Eu<sub>2</sub>SeF<sub>2</sub> (I4/mmm) | r²SCAN | average volume per atom 20.0 Å^3/atom
V<sub>2</sub>CS<sub>2</sub> (P-3m1) | r²SCAN+rVV10 | average volume per atom 13.6 Å^3/atom
double perovskite Ba<sub>2</sub>ErSbO<sub>6</sub> | r²SCAN | average volume per atom 14.8 Å^3/atom [experiment: volume 14.80 Å³/atom (diffraction)]
Pd<sub>3</sub>TlH (Pm-3m) | r²SCAN+rVV10 | average volume per atom 13.5 Å^3/atom
CsLa<sub>2</sub>Au<sub>2</sub>Si<sub>4</sub> (P-6m2), without spin polarization | GGA-PBE | average volume per atom 25.6 Å^3/atom
CdGa<sub>2</sub>S<sub>4</sub> (I-42m) | r²SCAN+rVV10 | average volume per atom 22.2 Å^3/atom [experiment: CdGa2S4 (I-4): volume 22.37 Å³/atom (diffraction)]
delta-AlO(OH) (Pmn2<sub>1</sub>) | r²SCAN+rVV10 | average volume per atom 7.0 Å^3/atom [experiment: volume 7.05 Å³/atom (diffraction)]
Ir<sub>2</sub>MnGe (Fm-3m) | r²SCAN | average volume per atom 14.0 Å^3/atom